Crystal & Symmetry & measured & Theory & Volume [Å³ per atom] \\
\hline
YNi2B2C & #139 & - & BLYP & 11 \\
D8₈ Mn5Si3 & - & volume = 12.44 Å³/atom (diffraction) & r2SCAN+D4 & 13 \\
NbF5 & #12 & volume = 14.72 Å³/atom (diffraction) & DFT (r2SCAN) & 14 \\
α-Na2B4O7 & - & volume = 11.34 Å³/atom (298 K, diffraction) & revPBE+D3 & 11 \\
Mn2SiO4 & Pnma & volume = 11.62 Å³/atom (diffraction) & MS2 & 11 \\
NiWO4 & P2/c & volume = 10.65 Å³/atom (diffraction) & DFT-PBE & 11 \\
Heusler Ru2TiSn & - & - & PET-MAD (a learned potential that was trained on r2SCAN), at its own relaxed structure and not DFT's & 15 \\
monticellite (CaMgSiO4) & - & volume = 12.24 Å³/atom (diffraction) & LAK & 12 \\
potassium red bronze (KMo3O9) & - & volume = 13.59 Å³/atom (diffraction) & DFT-PBEsol & 14 \\
BaEu2ZnO5 & #62 & volume = 14.48 Å³/atom (diffraction) & B3LYP & 15 \\
hexagonal VSi2 & - & volume = 12.82 Å³/atom (diffraction) & MS2 & 12 \\
Nb2SnC MAX phase & #194 & - & vdW-DF3-opt2 & 16 \\
FeBr2 & #164 & volume = 25.63 Å³/atom (293 K, diffraction) & PBE+U & 31 \\
Al2Mo3O12 & P21/c & - & HSEsol & 15 \\
PbFeO(BO3) & Pnma & volume = 12.39 Å³/atom (293 K, diffraction) & HSE06+D3 & 12 \\
AlB2-type VB2 & #191 & volume = 7.93 Å³/atom (295 K, diffraction) & r2SCAN0 & 8 \\
Ag2Mo2O7 & P-1 & volume = 13.36 Å³/atom (diffraction) & r2SCAN+rVV10 & 13 \\
hcp Dy & #194 & volume = 31.53 Å³/atom (49 K, diffraction) & DFT (r2SCAN) & 32 \\
Tl2Ba2CaCu2O8 & I4/mmm & volume = 14.52 Å³/atom (diffraction) & AM05 & 15 \\
CdTe & - & volume = 34.01 Å³/atom (diffraction) & DFT (r2SCAN) & 35 \\
A15 Cr3Ga & - & volume = 12.58 Å³/atom (diffraction) & DFT (LDA) & 11 \\
AgAsSe2 & #166 & volume = 22.54 Å³/atom (diffraction) & r2SCAN0 & 21 \\
SrBi2O6 & #162 & volume = 15.77 Å³/atom (diffraction) & r2SCAN+D3 & 16 \\
YCo3B2 & #191 & volume = 11.11 Å³/atom (diffraction) & MS2 & 11 \\
C15 Laves phase CeIr2 & - & - & SCAN & 18 \\
B20 CoSi & - & - & rVV10 & 11 \\
GdPdBi & F-43m & - & r2SCAN0 & 25 \\
CrP4 & #15 & - & MS2 & 15 \\
rocksalt SrTe & #225 & - & BLYP & 40 \\
Au & Fm-3m & volume = 16.96 Å³/atom (diffraction) & DFT (r2SCAN) & 18 \\
D022 TaPd3 & #139 & volume = 15.01 Å³/atom (diffraction) & SCAN & 15 \\
CrB-type YSi & #63 & - & HSEsol & 21 \\